Simulation summary

Sc₆Mg₂H₁₁ (P3m1, No. 156) by r2SCAN → volume 11.0 Å³/atom
Ca₂LaH₇ (P3m1, No. 156) by r2SCANh → volume 12.5 Å³/atom
KAuCl₃ (C2/m, No. 12) by HSEsol → theoretical minimum direct band gap 2.03 eV, theoretical energy gap including spin-orbit interaction 1.87 eV, density 4.02 g/cm³, energy relative to competing phases 4 meV atom⁻¹
FeRuO₄ (I4₁md, No. 109) by r2SCAN+U → ΔEf -1.39 eV atom⁻¹
MgBe2H6 (C2/m) by HSE06 → ΔEf -0.07 eV atom⁻¹
Ag₅(AsO₄)₂ (P4̄, No. 81) by r2SCAN → site magnetic moment (max.) 0.19 μ_B, saturation magnetization 0.05 T, magnitude of the spin polarisation P at the Fermi energy 65 %, energy advantage of parallel spin alignment over the best alternative arrangement 9 meV per magnetic atom
BaCuF₄ (R3̄, No. 148) by PBE → ΔEf -2.68 eV atom⁻¹
PrSiB₃ (I4̄m2, No. 119) by PBE → density 5.04 g/cm³, energy relative to competing phases 27 meV atom⁻¹, DOS at the Fermi level 0.22 per eV per atom
tantalum borate (TaBO₄) (I4₁/a, No. 88) by r2SCANh → volume 8.1 Å³/atom; vs expt.: TaBO4 (I41/amd): volume 8.82 Å³/atom (diffraction)
iron(II) oxide (FeO) (C2/c, No. 15) by B3LYP → theoretical bandgap energy 2.45 eV
FeZr₂S₄ (Cm, No. 8) by r2SCAN → ΔEf -1.51 eV atom⁻¹
Li₂AuBi (F4̄3m, No. 216) by the RPA on formation and cohesion (on PBEsol's orbitals) → E_coh (RPA) 2.62 eV atom⁻¹, ACFDT-RPA formation energy -0.45 eV atom⁻¹